| Crystal | Symmetry | Case | Functional | V/N [Å³/atom] | experimental value |
|---|---|---|---|---|---|
| trigonal CsAu3Se2 | P-3m1, trigonal | -2.25% equibiaxial strain in (10-10) | GGA-PBEsol | 29.0 | unstrained CsAu3Se2 (P-3m1): volume = 29.64 Å³/atom (diffraction) |
| monoclinic Pd2Se3S | P2_1, monoclinic | - | rev-vdW-DF2 | 20.9 | - |
| tetragonal Ti3VO8 | P-4m2, tetragonal | - | GGA-PBE | 11.5 | - |
| Ga3AsSb2 | Imm2 | - | GGA-PBE | 27.8 | - |
| trigonal AgCuAl | P3m1, trigonal | under 9 GPa | r²SCAN | 13.8 | - |
| trigonal WSiC2 | P3m1, trigonal | - | PET-MAD-S 1.6 (machine-learned potential) | 11.4 | - |
| α-germanium telluride | - | +1% equibiaxial strain in (0001) | GGA-PBEsol | 26.3 | unstrained GeTe (Fm-3m): volume = 27.27 Å³/atom (diffraction) |
| ZrTaC2 | P4/mmm | +0.8% biaxial strain in the (001) plane | PET-MAD-S 1.6 (machine-learned potential) | 12.2 | - |